DFT results

[HSE06] Al2Ga3N3O3 (Pmm2): computed bandgap energy = 3.91 eV
[PBEsol] F6GeSr (Fm-3m), (111)-plane biaxial strain: -1.2%: computed bandgap energy = 6.30 eV
[HSE06] Cl3CsMg (Pm-3m), at the lattice parameters of CsCdCl3: computed bandgap energy = 4.84 eV; vs experiment: unstrained Cl3CsMg (P63/mmc): band gap = 8.5 eV
[PBEsol] TiO2 (C2/m): computed bandgap energy = 2.42 eV; vs experiment: TiO2 (phase not stated): band gap = 3.03 eV (0 K)